Task: estimate the DFT-PBE result for O8Si3Ti (C2, No. 5).
Answer: ⟨d⟩ from the Ti site to its 4 NNs 1.814 Å

Task: estimate the DFT-PBEsol result for AsInPSb (Pmm2, No. 25) (remark: doubtful).
Answer: average band velocity magnitude at E_F 6.163 10⁵ m/s

Q: What does DFT-PBE give for BiNaSSe (I4_1md, No. 109) (remark: doubtful; without LO-TO splitting)?
A: The ω_max(Γ) is 212 1/cm.

Task: estimate the DFT-PBEsol result for HgMgTe4Zn2 (P-4m2, No. 115) (uniaxial [100] strain of -0.75%).
Answer: m_e* 0.06 m_0

Task: estimate the DFT-PBEsol result for Mg2O5Zn3 (Imm2, No. 44) (uniaxial [100] strain of -4.5%).
Answer: longest O bond length in the first coordination shell 1.975 Å and mean lateral strain ε_lat 1.570 %

Task: estimate the DFT-PBE result for TaTi2VSi4 (Pmmm).
Answer: volume 14.6 Å³/atom

Q: What does GW (G₀W₀@PBE) give for elpasolite Cs2LiYCl6 (Fm-3m) (+2% uniaxial strain along [110])?
A: The calculated band gap E_g is 7.73 eV.
As measured, unstrained Cs2LiYCl6 (Fm-3m) has a band gap of 7.5 eV (estimate from optical spectroscopy).

Task: estimate the DFT-PBEsol result for BaO9Sr2Ti3 (Cmmm, No. 65).
Answer: lattice parameter a 5.557 Å, lattice constant b 16.65 Å, lattice constant c 3.925 Å, ρ_calc 5.490 g/cm³ and avg. NN distance r_NN 2.114 Å